Calculated properties

Calculations on sphalerite (ZnS) with PBE+D3(BJ) yield a V/N of 19.5 A^3/atom. Measurements on it find a volume of 19.84 Å³/atom (diffraction).
With r2SCAN+D3(BJ), we obtain for ZrCl4 (P2/c) (at 2 GPa) a V/N of 24.6 A^3/atom. When ZrCl4 (P2/c) at ambient pressure is measured, the volume is 27.82 Å³/atom (diffraction).
With GFN1-xTB (tight binding), we obtain for bcc Ag a V/N of 19.0 A^3/atom. Experiment gives Ag (Fm-3m) a volume of 17.06 Å³/atom (diffraction).
With DFT (r2SCAN), we obtain for ordered Hf0.5Ti0.5WO4 (P2/m) a V/N of 11.4 A^3/atom.
With DFT (LDA), we obtain for CuCo2GaO4 (C2/m) (biaxially strained by +1.6% in the (100) plane) a V/N of 9.9 A^3/atom.
With DFT-PBEsol, we obtain for TaNb2CN2 (P3m1) a V/N of 10.8 A^3/atom.
Calculations on I2O5 (P21/c) with DFT (r2SCAN) yield a V/N of 15.7 A^3/atom.
Calculations on Sb2PCl (P3m1) (at 1.5 GPa) with PET-OMat-S (machine-learned potential) yield a V/N of 25.6 A^3/atom.
Calculations on In5AlP6 (P-4m2) with GFN1-xTB (tight binding) yield a V/N of 25.6 A^3/atom.
Calculations on NbWMo (P3m1) (biaxially strained by -3% in the (0001) plane) with SCAN yield a V/N of 16.0 A^3/atom.
Calculations on FeB (I41/amd) with revTPSS yield a V/N of 7.8 A^3/atom. When FeB (Pnma) is measured, the volume is 8.23 Å³/atom (300 K, diffraction).
Calculations on CoNiSi4 (C2/m) with DFT-PBEsol yield a V/N of 12.6 A^3/atom.
With SevenNet-0 (machine-learned potential), we obtain for In4P2AsSb (P-42m) a V/N of 29.6 A^3/atom.
With SCAN, we obtain for Tl (Fm-3m) a V/N of 29.2 A^3/atom. In the lab, Tl (P63/mmc) shows a volume of 28.57 Å³/atom (297 K, diffraction).
With MACE-MPA-0 (machine-learned potential), we obtain for MnSe2 (Pa-3) (biaxially strained by +3% in the (001) plane) (remark: not the ground state) a V/N of 19.9 A^3/atom.
Calculations on ordered Si0.125Ge0.875 (P3m1) with PET-OMAD-S (machine-learned potential) yield a V/N of 22.4 A^3/atom.